Calculated properties

monoclinic Hf2Zr2CN3 (Cm, monoclinic), 4:4 superlattice | r2SCAN meta-GGA | ΔHf -1.82 eV atom⁻¹
triclinic CoCuAs2P2 (P1, triclinic), 4:4 superlattice | DFT-LDA | ΔHf -0.16 eV atom⁻¹
cubic CsSnBr3 (Pm-3m) | r2SCAN meta-GGA (remark: doubtful: it includes the strain energy of another functional's geometry) | ΔHf -1.48 eV atom⁻¹
In2AlGaSb2As2 (Pc), 2 + 2 superlattice | DFT (PBE) (remark: doubtful: it includes the strain energy of another functional's geometry) | ΔHf -0.21 eV atom⁻¹
FePtNi2 (P2/m) | DFT (PBEsol) (remark: doubtful: it includes the strain energy of another functional's geometry) | ΔHf -0.06 eV atom⁻¹
monoclinic MgCdSi2As2P2 (C2, monoclinic), 1:1 superlattice | r2SCAN meta-GGA | ΔHf -0.36 eV atom⁻¹
monoclinic Pt3PdGe4 (Pm, monoclinic) | PET-OMat-S (machine-learned potential) | ΔHf -0.47 eV atom⁻¹
hexagonal MgScAu6 (P-6m2, hexagonal), 1:1 superlattice | MACE-MPA-0 (machine-learned potential) | ΔHf -0.49 eV atom⁻¹
orthorhombic La2Pt2SiGe (Imm2, orthorhombic), 1:1 superlattice | DFT (PBE) | ΔHf -1.13 eV atom⁻¹
trigonal Ta2SnSiC4 (P3m1, trigonal), 2:2 superlattice | DFT (PBE) (remark: doubtful: it includes the strain energy of another functional's geometry) | ΔHf 0.34 eV atom⁻¹
trigonal Ta2CuAgS4 (P3m1, trigonal), 1:1 superlattice | MACE-MPA-0 (machine-learned potential) | ΔHf -0.75 eV atom⁻¹
orthorhombic InGaAlAs2Sb (Pmn2_1, orthorhombic), 2:2 superlattice | PET-OMat-S (machine-learned potential) | ΔHf -0.24 eV atom⁻¹
IrPd (Pmmm), 3 + 3 superlattice | DFT (PBE) (remark: doubtful: it includes the strain energy of another functional's geometry) | ΔHf 0.08 eV atom⁻¹
Pd2GeSi (Pmc21) | r2SCAN meta-GGA (remark: doubtful: it includes the strain energy of another functional's geometry) | ΔHf -0.45 eV atom⁻¹
orthorhombic FeCoB2 (Pmn2_1, orthorhombic) | PET-OMat-S (machine-learned potential) | ΔHf -0.36 eV atom⁻¹
CuPt-ordered GaAlAs2 | PET-OMAD-S (machine-learned potential) | ΔHf -0.37 eV atom⁻¹
Fe2SbSe (P-6m2) | MACE-MPA-0 (machine-learned potential) | ΔHf 0.03 eV atom⁻¹
In2Al2SbAsP2 (Pmm2), 2 + 2 superlattice | DFT-LDA | ΔHf -0.30 eV atom⁻¹
Nb3In (Pm-3n) | DFT-LDA (remark: doubtful: it includes the strain energy of another functional's geometry) | ΔHf -0.01 eV atom⁻¹
ZrHfCN (P4/mmm) | MACE-MPA-0 (machine-learned potential) | ΔHf -1.44 eV atom⁻¹
Ti2Ga (P63/mmc) | DFT (PBEsol) | ΔHf -0.45 eV atom⁻¹ [lab value: formation enthalpy = -117 kJ/mol (give or take 0.015, by high-temperature direct synthesis calorimetry)]
TaVCN (Pmn21), 1 + 1 superlattice | DFT (PBEsol) | ΔHf -0.75 eV atom⁻¹
Zn6SSe5 (Cm) | DFT (PBE) | ΔHf -0.72 eV atom⁻¹
orthorhombic NbWRe (Cmme, orthorhombic), 2:2 superlattice | MACE-MPA-0 (machine-learned potential) | ΔHf -0.07 eV atom⁻¹
trigonal GaAlNAs (P3m1, trigonal) | WC | ΔHf -0.27 eV atom⁻¹
cubic Nb6GaSb (Pm-3, cubic), 1:1 superlattice | DFT (PBEsol) (remark: doubtful: it includes the strain energy of another functional's geometry) | ΔHf -0.22 eV atom⁻¹
In3GaTe2SeS (P3m1), 2 + 2 superlattice | r2SCAN+D3(BJ) | ΔHf -0.50 eV atom⁻¹
monoclinic Zr2TaNbN4 (P2_1/m, monoclinic), 2:2 superlattice | TPSS (remark: doubtful: it includes the strain energy of another functional's geometry) | ΔHf -1.44 eV atom⁻¹
trigonal Be2YNbGe2 (P-3m1, trigonal) | PET-OMAD-S (machine-learned potential) | ΔHf -0.54 eV atom⁻¹
B2 LiMg (Pm-3m, cubic) | SevenNet-0 (machine-learned potential) | ΔHf -0.05 eV atom⁻¹
orthorhombic Fe2PtPd (Pmmm, orthorhombic) | SevenNet-0 (machine-learned potential) | ΔHf -0.17 eV atom⁻¹
tetragonal TiNbRu2 (P4/mmm, tetragonal) | DFT-LDA (remark: doubtful: it includes the strain energy of another functional's geometry) | ΔHf -0.46 eV atom⁻¹